Simulation summary

SevenNet-0 (machine-learned potential) run on zinc blende CuO finished: volume per atom = 11.6 Å^3/atom [measured: CuO (C2/c): volume 10.13 Å³/atom (diffraction)]
GFN1-xTB (tight binding) run on InGa₂P₃ (No. 8), +1.5% uniaxial strain along [100] finished: volume per atom = 23.6 Å^3/atom
r2SCAN run on Sr₂FeTaO₆ (No. 123) finished: ρ = 6.637 g/cm3, avg. NN distance rNN = 2.108 angstrom, cell parameter a = 3.961 angstrom, cell length c = 8.100 angstrom, average Ta-site bond length (6 nearest neighbors) = 1.973 angstrom
LDA (VWN) run on Ca₃ZnO₄ (No. 221) finished: CBM effective mass = 0.19 mₑ